Calculated properties

When MgH4ZnO4 (P2/m) (+2.4% biaxial strain in the (100) plane, other dimensions held) is calculated with HSE06@PBE, the theoretical smallest direct gap is 4.963 eV.

When cubic BaO3Zr (initially P4mm) is calculated with DFT (PBE), the theoretical smallest direct gap is 3.442 eV. Experiment gives it a smallest direct gap of 4.89 eV (cubic perovskite, UV-visible transmittance).

When S3TeW2 (Pmc2_1, orthorhombic) (-3.6% axial strain along [100] at fixed cross-section) is calculated with DFT (PBE), the theoretical smallest direct gap is 1.094 eV.

We ran r2SCAN+rVV10 on O3W (Cmcm, orthorhombic) and found that its theoretical smallest direct gap is 2.061 eV. Experimentally, O3W (P21/c) has a smallest direct gap of 3.5 eV (direct optical gap, photoelectrochemical).

When MoWO6 (P4mm) is calculated with HSE06@PBE, the theoretical smallest direct gap is 1.804 eV.

We ran DFT (PBE) on SrTiO3 (P4mm) and found that its theoretical smallest direct gap is 2.308 eV. In experiments on SrTiO3 (perovskite, Pm-3m), the smallest direct gap is 3.75 eV (ellipsometry).

When a 2D slab of BiIn2SbTe6 (uniaxially strained by -1% along a shortest lattice vector) is calculated with DFT (PBEsol) (remark: doubtful: the gap is so narrow that the bands may be crossed or inverted), the theoretical smallest direct gap is 0.232 eV.

We ran DFT (PBE) on InN5Sc4 (R-3m, rhombohedral) and found that its theoretical smallest direct gap is 1.407 eV.

We ran HSE06 hybrid DFT on Ba3O9Ti2Zr (P4mm, tetragonal) (biaxially strained by +2.25% in the (001) plane) and found that its theoretical smallest direct gap is 3.229 eV.

We ran GW (G0W0@PBE) on stishovite (SiO2) (P42/mnm) (+1.2% shear strain between [001] and [100]) and found that its theoretical smallest direct gap is 7.546 eV. Experimentally, unstrained SiO2 (P42/mnm) has an optical gap of 8.75 eV (single crystal, 290 K, optical absorption threshold).

We ran PBE0@PBE on CdZnGa4O8 (F-43m) and found that its theoretical smallest direct gap is 4.361 eV.

We ran PBE0@PBE on Cl4Cs6O (R-3c, rhombohedral) (+1.6% axial strain along [11-20] at fixed cross-section) and found that its theoretical smallest direct gap is 4.423 eV.